DFT results

Q: What does MACE-MPA-0 (machine-learned potential) give for Cu2CdSn (P-6m2)?
A: The elastic stiffness coefficient c44 is 25.84 GPa, the Voigt-Reuss-Hill Poisson ratio ν_VRH is 0.394, the longitudinal sound velocity vl (polycrystalline) is 3.367 km s⁻¹, the transverse wave speed cT in a polycrystalline solid is 1.407 km s⁻¹ and the θD^el is 176.8 K.

Task: estimate the PET-OMat-S (machine-learned potential) result for CuNiTe2 (P-3m1).
Answer: elastic stiffness coefficient c44 19.60 GPa, Voigt-Reuss-Hill Poisson ratio ν_VRH 0.380, longitudinal sound velocity vl (polycrystalline) 3.756 km s⁻¹, transverse wave speed cT in a polycrystalline solid 1.652 km s⁻¹ and θD^el 205.9 K

Q: What does MACE-MPA-0 (machine-learned potential) give for Hf3Ti2CN4 (R3m)?
A: The elastic stiffness coefficient c44 is 169.1 GPa and the Voigt-Reuss-Hill Poisson ratio ν_VRH is 0.248.

Q: What does SevenNet-0 (machine-learned potential) give for RbSrAu10 (P6/mmm)?
A: The elastic stiffness coefficient c44 is 14.79 GPa, the Γ-point frequency of the computational cell's topmost phonon branch is 154.8 cm⁻¹, the RbAu5–SrAu5 mixing energy (P6/mmm endmembers as reference) is 4.423 meV per atom, the Voigt-Reuss-Hill Poisson ratio ν_VRH is 0.396, the longitudinal sound velocity vl (polycrystalline) is 2.763 km s⁻¹ and the transverse wave speed cT in a polycrystalline solid is 1.148 km s⁻¹.

Task: estimate the PET-OMat-S (machine-learned potential) result for NiCuAl (P3m1).
Answer: elastic stiffness coefficient c44 55.03 GPa, Voigt-Reuss-Hill Poisson ratio ν_VRH 0.327, longitudinal sound velocity vl (polycrystalline) 5.531 km s⁻¹, transverse wave speed cT in a polycrystalline solid 2.802 km s⁻¹ and θD^el 403.6 K

Q: What does PET-OMat-S+D3(BJ) (machine-learned potential) give for PbSnI4 (R-3m)?
A: The elastic stiffness coefficient c44 is 5.99 GPa.

Q: What does MACE-MPA-0 (machine-learned potential) give for ScVMnCo (P4mm)?
A: The elastic stiffness coefficient c44 is 38.48 GPa, the Voigt-Reuss-Hill Poisson ratio ν_VRH is 0.332, the longitudinal sound velocity vl (polycrystalline) is 5.561 km s⁻¹, the transverse wave speed cT in a polycrystalline solid is 2.787 km s⁻¹ and the θD^el is 390.3 K.

Q: What does PET-OMat-S (machine-learned potential) give for RbTiPBr2 (P-6m2)?
A: The elastic stiffness coefficient c44 is 17.84 GPa and the Voigt-Reuss-Hill Poisson ratio ν_VRH is 0.371.

Task: estimate the PET-OMAD-S (machine-learned potential) result for HfZr3N4 (P-3m1).
Answer: elastic stiffness coefficient c44 140.1 GPa and Voigt-Reuss-Hill Poisson ratio ν_VRH 0.236

Task: estimate the SevenNet-l3i5 (machine-learned potential) result for In5PAs4 (R3m).
Answer: elastic stiffness coefficient c44 20.99 GPa, Voigt-Reuss-Hill Poisson ratio ν_VRH 0.298, estimated Vickers hardness (empirical correlation) 3.517 GPa, longitudinal sound velocity vl (polycrystalline) 3.951 km s⁻¹, transverse wave speed cT in a polycrystalline solid 2.121 km s⁻¹ and θD^el 229.4 K

Q: What does MACE-MPA-0 (machine-learned potential) give for dialuminum trisulfide (R-3c)?
A: The elastic stiffness coefficient c44 is 42.25 GPa, the Voigt-Reuss-Hill Poisson ratio ν_VRH is 0.290, the longitudinal sound velocity vl (polycrystalline) is 7.602 km s⁻¹, the transverse wave speed cT in a polycrystalline solid is 4.131 km s⁻¹ and the θD^el is 527.7 K.

Q: What does PET-OMAD-S (machine-learned potential) give for Sn2GeSeTe2 (P3m1)?
A: The elastic stiffness coefficient c44 is 30.47 GPa, the Voigt-Reuss-Hill Poisson ratio ν_VRH is 0.267, the longitudinal sound velocity vl (polycrystalline) is 3.203 km s⁻¹, the transverse wave speed cT in a polycrystalline solid is 1.806 km s⁻¹ and the θD^el is 197.6 K.

Task: estimate the PBEsol result for InAlO3 (R3c).
Answer: elastic stiffness coefficient c44 92.84 GPa, Γ-point frequency of the computational cell's topmost phonon branch 674.9 cm⁻¹, Voigt-Reuss-Hill Poisson ratio ν_VRH 0.264, longitudinal sound velocity vl (polycrystalline) 7.153 km s⁻¹, transverse wave speed cT in a polycrystalline solid 4.049 km s⁻¹ and θD^el 618.0 K

Task: estimate the PET-MAD-S 1.6 (machine-learned potential) result for copper indium selenide (P3m1).
Answer: elastic stiffness coefficient c44 11.35 GPa, Voigt-Reuss-Hill Poisson ratio ν_VRH 0.349, longitudinal sound velocity vl (polycrystalline) 3.744 km s⁻¹, transverse wave speed cT in a polycrystalline solid 1.801 km s⁻¹ and θD^el 207.4 K
As measured, CuInSe2 (I-42d) has a Poisson's ratio of 0.35 (polycrystal, 295 K, from pulse-echo speeds of sound), a longitudinal speed of sound of 4.143 km/s (polycrystal, 295 K, ultrasonic pulse-echo) and a Debye temperature of 222 K. As measured, CuInSe2 (diamond-like, I-42d) has a transverse speed of sound of 2.1 km/s (literature experiment).

Q: What does PET-OMat-S (machine-learned potential) give for CoAgCu2 (P4/mmm)?
A: The elastic stiffness coefficient c44 is 64.96 GPa, the Voigt-Reuss-Hill Poisson ratio ν_VRH is 0.346, the longitudinal sound velocity vl (polycrystalline) is 4.556 km s⁻¹, the transverse wave speed cT in a polycrystalline solid is 2.213 km s⁻¹ and the θD^el is 313.8 K.

Q: What does PET-OMat-S (machine-learned potential) give for Al2NP (R3m)?
A: The elastic stiffness coefficient c44 is 54.83 GPa.